Compound & Space group & Case & Method & Result & experiment \\
\hline
K$_2$UTeO$_7$ & P2$_1$/c & - & G0W0 with the Bethe-Salpeter equation (from r2SCAN) & computed G0W0+BSE optical gap 3.40 eV; lowest G₀W₀-BSE excitation energy at Q = 0 3.48 eV; computed exciton binding energy included in the optical gap 1.87 eV & - \\
LiNiCu$_2$ & Cmmm & (0 2 1) facet & RPBE & RPBE molecular adsorption energy of H$_2$O -0.45 eV & - \\
Ca$_3$NCl$_3$ & P2$_1$/m & (1 0 -3) facet & DFT (r2SCAN) & surface energy σ 0.26 J/m2 & - \\
Ca$_3$Ag$_2$Ga$_9$ & Pmmn & (0 2 1) facet & DFT (r2SCAN) & surface energy σ 0.85 J/m2 & - \\
Zr$_4$Ru$_2$In$_5$ & P2/m & (1 0 0) facet & DFT (r2SCAN) & workfunction 4.47 eV & - \\
SnHgCs2Te4 & I-42m, No. 121 & (110) surface & r2SCAN+rVV10 & E$_{vac}$ − E$_{VBM}$ 3.23 eV & - \\
MgNiGa$_2$Cr$_2$O$_8$ & C2 & - & r2SCAN+U & computed minimum direct band gap 3.41 eV & - \\
barium disulfide & C2/c & - & DFT (r2SCAN) & V/N 29.8 Å³ per atom & volume 29.04 Å³/atom (diffraction) \\